Simulation summary

Crystal & Space group & Functional & Result & experiment \\
\hline
K$_{2}$Mn(SO$_{4}$)$_{2}$·2H$_{2}$O & P$\bar{1}$, no. 2 & rVV10 & unit-cell parameter a 6.509 Å; lattice constant b 7.287 Å; lattice parameter c 10.758 Å; lattice angle α 72.56 °; angle between the a and c axes 74.31 °; γ 70.13 ° & - \\
Cs$_{2}$HgCl$_{4}$ & Pnma, no. 62 & RPBE & unit-cell parameter a 10.360 Å; lattice constant b 8.231 Å; lattice parameter c 14.734 Å & a = 9.82, b = 7.607, c = 13.422 Å (orthorhombic, 300 K, powder XRD, on the paper's own axes) \\
K$_{3}$GdF$_{6}$ & P2$_{1}$/c, no. 14 & optB86b-vdW & unit-cell parameter a 6.331 Å; lattice constant b 6.619 Å; lattice parameter c 10.890 Å; angle between the a and c axes 124.20 ° & a = 6.376, b = 6.592 Å (single crystal, single-crystal X-ray diffraction, on the paper's own axes) \\
GdRu2 & P63/mmc & revPBE+D3 & unit-cell parameter a 5.210 Å; lattice parameter c 8.816 Å & a = 5.271, c = 8.904 Å (MgZn2 type) \\